First-principles data

compound & space group & system & functional & remark & result & lab value \\
\hline
Rh4Pt5 & I4/mmm & (110) surface, 11.6 Å film & DFT (PBEsol) & - & electronic density of states near the Fermi level (within about 0.2 eV) 1.878 states/eV per atom & - \\
trigonal MoBaSbO$_6$ & #149 & - & HSE06 hybrid DFT & - & electronic density of states near the Fermi level (within about 0.2 eV) 0.239 states/eV per atom & - \\
(101)-oriented tetragonal Al$_5$Ni$_3$Pt$_2$ surface & #123 & slab thickness = 11.6 Å & r2SCAN+rVV10 & - & electronic density of states near the Fermi level (within about 0.2 eV) 0.412 states/eV per atom & - \\
(101)-oriented tetragonal AlAg$_6$ surface & #139 & slab thickness = 8.7 Å & r2SCAN meta-GGA & doubtful & electronic density of states near the Fermi level (within about 0.2 eV) 0.295 states/eV per atom & - \\
(100)-oriented tetragonal Pd$_3$Zr surface & #139 & slab thickness = 7.9 Å & r2SCAN meta-GGA & - & electronic density of states near the Fermi level (within about 0.2 eV) 0.429 states/eV per atom & - \\
(010)-oriented orthorhombic Al$_6$Cu$_5$Rh surface & #65 & slab thickness = 6.3 Å & DFT (PBEsol) & doubtful & electronic density of states near the Fermi level (within about 0.2 eV) 0.299 states/eV per atom & - \\
(11-20)-oriented hexagonal Sc$_4$C$_2$SbTe surface & #187 & slab thickness = 3.4 Å & TM & doubtful & electronic density of states near the Fermi level (within about 0.2 eV) 0.086 states/eV per atom & - \\
(110)-oriented tetragonal Al$_2$AuSc$_3$ surface & #123 & slab thickness = 12.0 Å & AM05 & - & electronic density of states near the Fermi level (within about 0.2 eV) 0.853 states/eV per atom & - \\
(101)-oriented tetragonal Ir$_4$RuW$_5$ surface & #123 & slab thickness = 10.9 Å & r2SCAN meta-GGA & - & electronic density of states near the Fermi level (within about 0.2 eV) 0.727 states/eV per atom & - \\
tetragonal MnMgGe & #129 & - & r2SCAN+rVV10 & - & electronic density of states near the Fermi level (within about 0.2 eV) 0.498 states/eV per atom; spin polarization around the Fermi energy -16.47 %; maximum site-projected spin moment 2.661 μB & ordered moment 3.3 μB (powder, for Mn, 2 K, neutron diffraction) \\
(11-20)-oriented trigonal BiCuAuIn surface & #156 & slab thickness = 8.7 Å & DFT (PBEsol) & - & electronic density of states near the Fermi level (within about 0.2 eV) 0.546 states/eV per atom & - \\
(001)-oriented cubic CuMn$_4$S$_8$ surface & #216 & slab thickness = 9.2 Å & WC & not the ground state & electronic density of states near the Fermi level (within about 0.2 eV) 0.379 states/eV per atom; spin polarization around the Fermi energy 17.31 %; maximum site-projected spin moment 3.439 μB & - \\